DFT results

Within r2SCAN+D3(BJ)-ATM, Ba3Lu2S6 [I4/mmm] is found to have a volume of 29 Å³ per atom. Within HSE06+D3(BJ), 1T-TiS2 is found to have a volume of 18 Å³ per atom. Experimentally, it has a volume of 18.96 Å³/atom (diffraction). rhombohedral MgTl2Se4 [R-3m] (on the lattice of MgIn2Se4) was studied in r2SCAN+D3(BJ) (remark: without LO-TO splitting), where its highest zone-center phonon frequency equals 264 cm⁻¹. tetragonal Co2PtNi [I4/mmm] (-3% biaxial strain in the (100) plane) was studied in PET-OMat-S (machine-learned potential), where its energy relative to the unstrained cell equals 16.12 meV/atom and its mean in-plane stress, positive in tension equals -6.975 GPa. rhombohedral Mg2CdZn2Se5 [R3m] (+1.5% biaxial strain in the (0001) plane) was studied in DFT-PBEsol, where its volume equals 25 Å³ per atom. Within HISS, tetragonal LaHfRh2 [P4/mmm] is found to have a lowest optical phonon at the zone centre (negative if imaginary) of 61.23 cm⁻¹. monoclinic Mg2Hg2TeSe3 [Cm] was studied in SevenNet-0 (machine-learned potential), where its formation energy equals -0.7 eV per atom. Within DFT-PBEsol, monoclinic VZn2Ga [C2/m] is found to have a volume of 13 Å³ per atom.